Simulation summary

copper zinc tin sulphide (space group Pmn2_1, no. 31) by PET-OMat-S (machine-learned potential) → V/N 20.3 Å^3/atom; vs measured: Cu2ZnSnS4 (I-4): volume 20.02 Å³/atom (293 K, diffraction)
VTiSi (space group R3m, no. 160) by PBEsol → V/N 15.3 Å^3/atom
B1 potassium fluoride by optB88-vdW (remark: doubtful) → directionally averaged hole effective mass (harmonic mean) 2.829 m_0
Zr2TaNbN4 (space group P-6m2), +0.75% biaxial strain in the (11-20) plane by PBEsol → electronic density of states near the Fermi level (within about 0.2 eV) 0.363 states/eV per atom, strain-induced change in total energy 2.329 meV per atom, mean in-plane normal stress in the tension-positive convention 4.538 GPa
FeDy3Ge2 (space group Pnma, no. 62) by PBE → E_f -0.63 eV per atom
HgPbSeTe (space group R3m, no. 160) by PBE → mean Fermi velocity ⟨v_F⟩ 4.907 10⁵ m/s
HfZrS4 (space group P21/m) by PBE → V/N 20.4 Å^3/atom
GeSi5C6 (space group P3m1, no. 156) by PBEsol → density ρ 3.727 g/cc, average nearest-neighbour interatomic distance 1.891 Å, unit-cell parameter a 3.104 Å, length of lattice vector c 15.23 Å, average Ge-site bond length (4 nearest neighbors) 1.942 Å
Cu2Ni (space group Fm-3m, no. 225) by PBEsol → V/N 13.0 Å^3/atom
alpha-gallium sesquioxide, biaxially strained by +1.5% in the (0001) plane by PET-MAD-S 1.6 (machine-learned potential) → V/N 9.9 Å^3/atom; vs measured: unstrained Ga2O3 (C2/m): volume 10.44 Å³/atom (273 K, diffraction)
NiCo2Ti (space group P4/mmm, no. 123), biaxially strained by -0.8% in the (100) plane by MACE-MPA-0 (machine-learned potential) → strain-induced change in total energy 1.618 meV per atom, mean in-plane normal stress in the tension-positive convention -2.796 GPa
AlInO3 (space group R3c, no. 161) by PBE → unit-cell parameter a 5.199 Å, length of lattice vector c 13.52 Å, density ρ 5.977 g/cc, average nearest-neighbour interatomic distance 1.951 Å, smallest first-neighbour distance of oxygen 1.906 Å, distance from oxygen to the furthest atom in its first coordination sphere 2.301 Å
SiGe5 (space group P3m1, no. 156) by PBE (remark: doubtful: the gap is so narrow that the bands may be crossed or inverted) → computed minimum direct band gap 0.063 eV
Al2GaP3 (space group P3m1, no. 156), biaxially strained by -0.8% in the (0001) plane by PBEsol+D3 → computed band gap 1.36 eV
GaHf4N3 (space group P6_3/mmc, no. 194) by PBE → E_f -1.57 eV per atom
CdZnBe2O4 (space group Pm, no. 6), -0.5% uniaxial strain parallel to [100] by PBE → computed minimum direct band gap 1.524 eV
ordered PbSn0.75Ge0.25 (space group P-43m, no. 215) by MACE-MPA-0 (machine-learned potential) → E_f 0.21 eV per atom
InSbSe2Te (space group R3m), -1% biaxial strain in the (0001) plane by PBE+D3(BJ) → lowest optical phonon frequency at Γ (imaginary shown as negative) 44.06 cm^-1
YLiTe2 (space group R3m, no. 160) by r2SCAN → E_f -1.26 eV per atom
ZnMgSiO4 (space group Imma, no. 74) by MACE-MPA-0 (machine-learned potential) → bulk modulus B 168 GPa
platinum (space group Fm-3m, no. 225), -1.5% biaxial strain in (001), no Poisson relaxation by rev-vdW-DF2 → electronic density of states near the Fermi level (within about 0.2 eV) 1.764 states/eV per atom, mean Fermi velocity ⟨v_F⟩ 4.323 10⁵ m/s, strain-induced change in total energy 11.96 meV per atom, mean in-plane normal stress in the tension-positive convention -9.220 GPa
Al2SbBi (space group Pm, no. 6), Pm configuration, 44% heteroatomic pairs by PET-OMat-S (machine-learned potential) → isotropic shear modulus μ (Hill approximation) 25.35 GPa, Young's modulus E in the Hill approximation 63.76 GPa
titanium(IV) oxide (space group Fd-3m, no. 227) by revPBE → V/N 25.1 Å^3/atom; vs measured: TiO2 (P42/mnm): volume 10.41 Å³/atom (diffraction)
Zn4SSeTe2 (space group Cm, no. 8) by PET-MAD-S 1.6 (machine-learned potential) → isotropic shear modulus μ (Hill approximation) 26.64 GPa, Young's modulus E in the Hill approximation 68.87 GPa, Poisson's ratio (Hill) 0.292, longitudinal wave velocity of the polycrystalline aggregate 4.152 km s⁻¹, transverse wave speed c_T in a polycrystalline solid 2.249 km s⁻¹, Debye temperature (elastic) 256.4 K